First-principles data

TaW2ReSe8 (Pmm2), +0.8% [001] uniaxial strain / GGA-PBE (remark: doubtful) / highest spin moment of any atom 0.000 μ_B
MoO2 (Fm-3m) / GGA-PBEsol / highest spin moment of any atom 1.785 μ_B
lead ferrotantalate (#225), (111)-layered antiferromagnetic order / r²SCAN / highest spin moment of any atom 3.948 μ_B / energy difference E − E(FM start) -29.84 meV per Fe atom; vs experiment: Pb2FeTaO6 (alloy, R3m): ordered moment 3.08 μB (for Fe, 10 K, neutron powder diffraction)
KFe$_{2}$F$_{5}$ (#15) / PBE+U / highest spin moment of any atom 3.790 μ_B
VS2 (Pa-3), +2% biaxial strain in the (001) plane, other dimensions held / GGA-PBEsol / highest spin moment of any atom 1.451 μ_B / direction-averaged in-plane stress σ$_{ip}$ (positive for tension) 5.314 GPa
Co$_{2}$SiO$_{5}$ (#36) / PBE+U / highest spin moment of any atom 2.880 μ_B
caesium hexachlororuthenate(IV) (#225), +0.75% [001] uniaxial strain / GGA-PBEsol / highest spin moment of any atom 1.373 μ_B / energy difference ΔE with respect to the unstrained lattice 0.005 meV atom⁻¹ / stress along the uniaxial loading direction (positive for tension) 0.102 GPa
H$_{4}$MnO$_{2}$BrCl (#8), +1% [010] uniaxial strain / GGA-PBE / highest spin moment of any atom 4.120 μ_B
Cs$_{6}$NiCdO$_{2}$ (#187), biaxial ε$_{∥}$ = -0.5%, (10-10) plane / GGA-PBE / highest spin moment of any atom 0.762 μ_B / direction-averaged in-plane stress σ$_{ip}$ (positive for tension) -0.062 GPa
CdNiV$_{2}$O$_{6}$ (#1) / r²SCAN / highest spin moment of any atom 1.670 μ_B
perovskite rubidium trifluoromanganate (#221) / HSEsol / highest spin moment of any atom 4.610 μ_B
manganese thiophosphate, sheet / GGA-PBEsol (remark: not the ground state) / highest spin moment of any atom 4.280 μ_B
O3-Na$_{3}$SbNi$_{2}$O$_{6}$ / PBE+U / highest spin moment of any atom 1.770 μ_B
CuMn$_{2}$InTe$_{4}$ (#121) / rSCAN / highest spin moment of any atom 4.275 μ_B
VSnS$_{4}$ (#156), biaxial ε$_{∥}$ = -1.5%, (0001) plane / GGA-PBEsol / highest spin moment of any atom 1.026 μ_B
RbFeSiO$_{4}$ (#33) / r²SCAN / highest spin moment of any atom 4.060 μ_B
K$_{2}$BaCo$_{2}$F$_{8}$ (#166) / r²SCAN / highest spin moment of any atom 2.700 μ_B
Ag$_{2}$SnV$_{3}$O$_{8}$ (#9) / r²SCAN / highest spin moment of any atom 1.810 μ_B
Na$_{4}$CuVO$_{5}$ (#63) / r²SCAN / highest spin moment of any atom 0.970 μ_B
La$_{4}$Co$_{2}$InGe$_{4}$ (#12) / GGA-PBE / highest spin moment of any atom 0.810 μ_B
K$_{3}$Mn$_{2}$F$_{9}$ (#1) / r²SCAN / highest spin moment of any atom 3.710 μ_B
CrMn$_{3}$P$_{4}$O$_{16}$ (#6) / PBE+U / highest spin moment of any atom 3.910 μ_B
K$_{2}$CoPdF$_{6}$ (#123) / WC / highest spin moment of any atom 2.615 μ_B
In$_{4}$Cr$_{3}$FeO$_{8}$ (#166) / r²SCAN / highest spin moment of any atom 4.080 μ_B
Hf4Mn4P7 (I4/mmm) / GGA-PBE / highest spin moment of any atom 1.070 μ_B
SrNiC$_{2}$O$_{6}$ (#166) / r²SCAN / highest spin moment of any atom 1.730 μ_B
La3MnO6 (Cmc21) / PBE+U / highest spin moment of any atom 3.800 μ_B
manganese diselenide (#227), lattice parameters set to MnS$_{2}$ values / HSE / highest spin moment of any atom 3.434 μ_B; vs experiment: unstrained MnSe2 (pyrite, Pa-3): ordered moment 5 μB (for Mn)
K2Co2Ta4O13 (C2/m) / r²SCAN / highest spin moment of any atom 2.680 μ_B
Li$_{3}$MnF$_{7}$ (#160) / r²SCAN / highest spin moment of any atom 2.820 μ_B
HfNb$_{2}$TiO$_{8}$ (#35) / r²SCAN / highest spin moment of any atom 0.464 μ_B
CuFeNbO$_{4}$ (#95) / r²SCAN / highest spin moment of any atom 3.600 μ_B